Within PBE+D3, γ′-Fe4N is found to have a volume of 11 A^3/atom. As measured, Fe4N (P-43m) has a volume of 10.89 Å³/atom (diffraction).
KAg2SbS3 (P-1) was studied in rev-vdW-DF2, where its volume equals 24 A^3/atom. Experiment gives it a volume of 24.70 Å³/atom (293 K, diffraction).
Sr2SnS3F2 (Pnma) was studied in HSE06, where its volume equals 21 A^3/atom. Experimentally, it has a volume of 20.79 Å³/atom (diffraction).
DyCuGe (P63mc) was studied in RPBE, where its volume equals 20 A^3/atom.